Computed values

| Compound | Space group | Case | expt. | Method | Remark | Result |
|---|---|---|---|---|---|---|
| AcHg2O | No. 11 | - | - | Meep, on r2SCAN | - | wire-grid extinction ratio at 248 nm 10.2 dB; wire-grid transmittance at 248 nm 34 % |
| Gd2ICl5 | No. 6 | - | - | r2SCAN | - | shear modulus 11 GPa; Young's modulus 26 GPa |
| Pt2Sn3 | P63/mmc | - | volume = 21.08 Å³/atom (diffraction) | r2SCAN | - | volume 21.6 Å³ per atom |
| MgTe | No. 216 | temperature: 300, mass of: Mg, mass: 112.4 | - | Boltzmann equation in PET-MAD, on a structure that the potential relaxed and DFT didn't, with Mg's mass set to 112.4 | - | mean lattice thermal conductivity at 300 K by the Boltzmann equation in a learned potential, with one element's mass changed 9.57 W/(m K); lattice thermal conductivity in its best direction at 300 K by the Boltzmann equation in a learned potential, with one element's mass changed 9.57 W/(m K); lattice thermal conductivity in its worst direction at 300 K by the Boltzmann equation in a learned potential, with one element's mass changed 9.57 W/(m K); ratio of the best direction's lattice thermal conductivity to the worst's at 300 K by the Boltzmann equation in a learned potential, with one element's mass changed 1.00; mean lattice thermal conductivity with one isotope of each element at 300 K by the Boltzmann equation in a learned potential, with one element's mass changed 10.03 W/(m K); mean width of the phonons, as a share of their frequency, at 300 K by the Boltzmann equation in a learned potential, with one element's mass changed 1.20 % |
| Ta4GeB | No. 124 | - | - | r2SCAN, from the optical spectrum | - | plasma energy of the free electrons 3.79 eV |
| CaIr4Si3 | No. 123 | - | - | r2SCAN | - | density 11.69 g/cm³; energy above competing phases 37 meV/atom; cohesive energy 6.41 eV/atom; states at Fermi level 0.33 per eV per atom |
| SrCa2Ir | No. 62 | - | - | r2SCAN | - | volume 30.4 Å³ per atom |
| LaCoGe2 | No. 63 | - | - | r2SCAN | - | energy of formation -0.66 eV per atom |
| TlGaTe2 | No. 140 | (301) slab | - | r2SCAN | - | surface energy 0.23 J/m² |
| MgHgCd2Se4 | No. 121 | - | - | strained cells' levels (r2SCAN, without spin-orbit coupling) | - | electrons' deformation potential 3.7 eV |
| Ca3CdO4 | No. 65 | - | - | Boltzmann equation in r2SCAN+rVV10 | - | share of the lattice thermal conductivity that is tunnelling between modes at 300 K by the Boltzmann equation in r2SCAN 3.72 %; ratio of the best direction's lattice thermal conductivity to the worst's at 300 K by the Boltzmann equation in r2SCAN 1.29; lattice thermal conductivity in its worst direction at 300 K by the Boltzmann equation in r2SCAN 9.78 W/(m K); mean width of the phonons, as a share of their frequency, at 300 K by the Boltzmann equation in r2SCAN 1.85 %; mean lattice thermal conductivity at 300 K by the Boltzmann equation in r2SCAN 11.12 W/(m K) |
| CeHf3O8 | No. 2 | - | - | HSE06 | - | theoretical band gap 3.93 eV |
| HfNbFe4 | F-43m | (331) surface | - | r2SCAN | - | surface energy 2.76 J/m² |
| KAlSb4 | Pnma | - | - | r2SCAN | - | volume 33.8 Å³ per atom |
| BaYCuS3 | Cmcm | - | - | a photodiode's simulation (drift-diffusion, with HSE06's gap and AMSET on r2SCAN's bands) | - | photodiode bandwidth 1.61 GHz; bandwidth-efficiency product 1.61 GHz; saturation current density 131.8 A/cm²; quantum efficiency at 248 nm 100 % |
| Na2Si2S5 | No. 63 | - | - | a photodiode's simulation (drift-diffusion, with HSE06's gap and AMSET on r2SCAN's bands) | for evenly absorbed light, since the calculation absorbs none | photodiode bandwidth 0.28 GHz; saturation current density 72.0 A/cm² |
| Li4CaGa2 | P42/mnm | - | - | r2SCAN | - | net moment 0.00 μB per atom |
| kappa-phase Hf9Mo4B | - | - | - | r2SCAN+rVV10 | - | energy of formation -0.19 eV per atom |
| GaV3O8 | No. 8 | - | - | r2SCAN+U | - | volume 11.4 Å³ per atom |
| gamma-Ni2SiO4 | - | - | - | derived from displacements and Berry phases for the dielectric response (r2SCAN+U) | - | mean frequency of the polar vibrations 420 cm⁻¹ |
| Ag2AlBSe4 | No. 82 | - | - | AMSET without the carriers' screening of phonons (r2SCAN's bands fitted to HSE06's, with spin-orbit coupling) | - | mobility with 10¹⁹ electrons per cm³ at 600 K by AMSET 91 cm²/(V s) |
| Ca2Pd2Ga | C2/c | - | - | r2SCAN | - | resistivity at 300 K of a square wire 8 nm wide in r2SCAN, with any correction for spin-orbit coupling 36.0 μΩ cm; Drude lifetime of the electrons at 300 K in r2SCAN, with any correction for spin-orbit coupling 31.6 fs; phonon-limited resistivity at 77 K by Ziman's formula in r2SCAN, with any correction for spin-orbit coupling 3.44 μΩ cm; plasma energy in r2SCAN, with any correction for spin-orbit coupling 2.86 eV; rise of the phonon-limited resistivity with temperature at 300 K in r2SCAN, with any correction for spin-orbit coupling 0.352 % per K; ratio of the highest to the lowest resistivity by direction in r2SCAN, with any correction for spin-orbit coupling 3.05 |
| Sb2O(SO4)2 | P41212 | - | - | HSE06 | - | theoretical band gap 5.68 eV |
| scheelite-type ZrGeO4 | - | - | - | PBE0 | - | energy of formation -2.68 eV per atom |
| Ta4BeAl | No. 124 | (001) slab | - | r2SCAN | - | surface energy 2.96 J/m² |
| BaBi2 | P21/m | - | - | r2SCAN+rVV10 | - | plasma frequency along a 1.34 eV; plasma frequency along b 1.89 eV; plasma frequency along c 0.96 eV; highest plasma frequency of any direction 1.89 eV |
| RbTl2NbO4 | Imm2 | - | - | a thermal average over PBEsol's bands (fitted to HSE06's, with spin-orbit coupling) | - | electrons' conductivity mass on HSE06's bands 0.703 mₑ |
| RbNaTa2O6 | No. 123 | - | - | G0W0 with spin-orbit coupling | - | theoretical band gap 3.79 eV |
| O3-NaTiO2 | No. 166 | - | - | r2SCAN | - | width of the clear window above the lowest plasmon 3.05 eV; chroma C* 36; lightness L* 32; redness a* 36; yellowness b* -3; least plasma energy over polarisations 0.03 eV |
| HoFe4B | No. 191 | - | - | r2SCAN+rVV10 | - | volume 12.8 Å³ per atom |
| Ga4TiO8 | No. 12 | - | - | r2SCAN | - | lattice thermal conductivity in its best direction at 300 K by the Boltzmann equation in r2SCAN 16.97 W/(m K) |
| ZnBe2Se3 | No. 9 | - | - | r2SCAN | - | lattice thermal conductivity in its best direction at 300 K by the Boltzmann equation in r2SCAN 20.37 W/(m K) |